compound  space group  case  theory  remark  result  experiment
hafnium manganese silicide (HfMnSi2)  Pmn21, orthorhombic  -  r²SCAN  -  density of states within about 0.2 eV of the Fermi level 0.616 states/eV per atom; spin polarisation near the Fermi level -40.46 %; largest spin moment on one atom 2.253 μB  -
B2 AlNi  -  constrained to the AlCu lattice  CHGNet 0.3.0 (machine-learned potential)  -  bulk modulus 94 GPa  unstrained AlNi (Pm-3m): bulk modulus = 166 GPa
Mg3SeTe2  Imm2  +1.5% biaxial strain in the (010) plane  LAK  -  energy relative to the unstrained cell 3.186 meV/atom; mean in-plane stress, positive in tension 1.077 GPa  -
Fe-Pd compound FePd  P-6m2, hexagonal  -  MACE-MPA-0 (machine-learned potential)  -  energy of formation 0.00 eV/atom  -
olivine LiCoPO4  -  -  HSE  -  calculated band gap 4.71 eV  optical gap = 4.6 eV (powder, main absorption edge in diffuse reflectance)
cobalt lanthanum boride (Co3LaB)  Pm-3m, cubic  -  LDA  -  net moment 0.13 μB/atom  -
rutile-type CaBr2  -  -  PET-OMAD-S (machine-learned potential)  -  volume 32.7 Å³/atom  CaBr2 (Pnnm): volume = 32.74 Å³/atom (diffraction)
KSrCO3F  P-6m2  -1% biaxial strain in the (0001) plane  PET-OMat-S+D3(BJ) (machine-learned potential)  -  energy relative to the unstrained cell 1.253 meV/atom; mean in-plane stress, positive in tension -1.272 GPa  -
ZrSnS4  P-4m2  -  GGA-PBE  -  lowest optical phonon at the zone centre (negative if imaginary) 54.19 cm⁻¹  -
niobium telluride (NbTe2)  -  nanosheet, constrained to the VTe2 lattice  LDA  doubtful  density of states within about 0.2 eV of the Fermi level 0.818 states/eV per atom  -
Ni-Pd compound NiPd  P-3m1, trigonal  -1.5% [1-100] uniaxial strain  GGA-PBE  -  volume 13.3 Å³/atom  -
half-Heusler TiNiSn  -  -  SevenNet-0+D3(BJ) (machine-learned potential)  without LO-TO splitting  top optical phonon 205 cm-1  highest zone-centre phonon = 255 cm⁻¹ (Raman spectroscopy)
HfSn2SiO8  C2/m, monoclinic  -  GGA-PBEsol  -  energy of formation -2.36 eV/atom  -
aluminum tantalum oxide (AlTaO4)  Pbcn, orthorhombic  +2% [010] uniaxial strain  HSE06@PBE  -  calculated band gap 5.21 eV  -
K3Cl2Br  I4/mmm  +2% uniaxial strain along [110]  GGA-PBEsol  -  mean transverse strain -0.233 %  -
3C-SiC  F-43m  +2% biaxial strain in the (001) plane, other dimensions held  GW (G0W0@LDA)  -  calculated smallest direct gap 5.577 eV  unstrained SiC (cubic, F-43m): smallest direct gap = 6.0 eV (300 K)
scandium gallium aluminum nitride (Sc4GaAl3N8)  Pm, monoclinic  -  GGA-PBEsol  -  hole mass (harmonic mean over directions) 0.329 m_e  -
ZnTe  F-43m  -2% biaxial strain in the (110) plane  GGA-PBE  doubtful  static permittivity 11.7  unstrained ZnTe (zincblende, F-43m): static permittivity = 10.3
sodium lutetium sulfide (NaLuS2)  R-3m, rhombohedral  strained +2.4% in shear between [1-100] and [11-20]  GGA-PBE  -  mean distance to the nearest neighbour 2.739 Å; shortest distance from S to its first shell of neighbours 2.688 Å; longest distance from S to its first shell of neighbours 2.939 Å  -
iron selenide (FeSe)  Cmme, orthorhombic  at p = 4 GPa  LDA  -  density of states within about 0.4 eV of the Fermi level 0.708 states/eV per atom; largest spin moment on one atom 1.115 μB  -
InGaPSb  R3m, rhombohedral  -1.5% biaxial (0001) strain at constant perpendicular cell length  GGA-PBEsol  without LO-TO splitting  top optical phonon 346 cm-1  -
Be-Pd compound Be5Pd  F-43m, cubic  (110)-plane biaxial strain: +1%  PET-OMat-S (machine-learned potential)  -  volume 9.1 Å³/atom  -
hafnium tantalum niobium nitride (HfTaNb2N4)  C2/m, monoclinic  -  r²SCAN  -  density of states within about 0.2 eV of the Fermi level 0.308 states/eV per atom  -
gold gallium silicide (Au6GaSi2)  P-62m, hexagonal  -  GGA-PBEsol  -  energy of formation 0.05 eV/atom  -